Within HSE, LiHfON (space group Pmmn, No. 59) is found to have an average volume per atom of 10.4 Å^3/atom. LiPt2Al (space group I4/mmm) was studied in PBEsol, harmonic, where its softest optical mode frequency at q = 0 in GGA-PBEsol (negative if unstable) equals 115 cm^-1, its PBEsol maximum zone-center phonon frequency without the nonanalytic term equals 462 cm^-1, its min ωph(q) over cell-doubling q (PBEsol, < 0 if imaginary) equals 72 cm^-1, its GGA-PBEsol frequency of the leading phonon instability (negative, 0 if absent) equals 0 cm^-1, its maximum lattice vibrational frequency at the PBEsol level equals 480 cm^-1 and its mean vibrational frequency calculated with the PBEsol functional equals 243 cm^-1. CsAgO2 (space group Cmcm, No. 63) was studied in r²SCAN+rVV10, where its average volume per atom equals 23.2 Å^3/atom. NbRuAs (space group F-43m, No. 216) (temperature: 300) was studied in Boltzmann equation in PET-OMat, on a structure that the potential relaxed and DFT didn't, where its average lattice thermal conductivity at 300 K from the Boltzmann transport equation with a machine-learned potential equals 28.73 W/(m K), its lattice thermal conductivity along the most conductive direction at 300 K from the Boltzmann transport equation with a machine-learned potential equals 28.73 W/(m K), its κL along the lowest-κ direction at 300 K (MLIP, BTE) equals 28.73 W/(m K), its ratio of maximum to minimum directional lattice thermal conductivity at 300 K from the Boltzmann transport equation with a machine learning interatomic potential equals 1.00, its average isotopically pure lattice thermal conductivity at 300 K (BTE, machine-learning potential) equals 29.80 W/(m K) and its mean frequency-normalised phonon linewidth at 300 K from MLIP-based Boltzmann transport equals 0.3 %. SrGa2S4 (space group Cccm, No. 66) was studied in r²SCAN, where its ΔHf equals -1.36 eV/atom. Within r²SCAN, RbBrO3 (space group R3m, No. 160) is found to have a ΔHf of -0.68 eV/atom. In experiments on it, the formation enthalpy is -367.3 kJ/mol (298.15 K, National Bureau of Standards evaluation of thermochemical measurements). Al3BC (space group P63/mmc) was studied in r²SCAN+rVV10, where its conduction-band effective mass equals 0.27 m₀. Sr3Sc2O5I2 (space group Cmmm, No. 65) was studied in r²SCAN+rVV10, where its net magnetic moment μ equals 0.00 μB per atom. La2ReO5(CN) (space group Pm) was studied in r²SCAN+rVV10, where its maximum magnetic moment on an individual atom equals 0.63 Bohr magnetons, its magnetisation μ0M equals 0.00 T and its FM stabilisation energy against the most favourable competing order equals -118 meV per magnetic atom. MgSnSe2 (space group R-3m, No. 166) was studied in r²SCAN, where its ε_elec from r2SCAN equals 10.76. Tl2SnBr2F4 (space group C2/m, No. 12) was studied in r²SCAN+rVV10, where its average volume per atom equals 22.3 Å^3/atom. Within r²SCAN+D4, PtI2 (space group Pnnm, No. 58) is found to have an average volume per atom of 35.8 Å^3/atom. ScTiNbO6 (space group P42, No. 77) was studied in r²SCAN, where its total (electronic + ionic) dielectric constant equals 45.8. K4Cu2Te5 (space group Imm2, No. 44) (compare: mixture) was studied in PBEsol against the same mixture, where its PBEsol energy relative to the mixture of competing phases equals 17 meV atom⁻¹. BaSnS2 (space group P21/c, No. 14) was studied in r²SCAN, where its ε_elec from r2SCAN equals 6.95. MgSnF6 (space group R-3, No. 148) was studied in r²SCAN+rVV10, where its frequency of the lowest Γ-point optical mode equals 135 cm^-1 and its ω_max(Γ) with LO–TO splitting equals 671 cm^-1.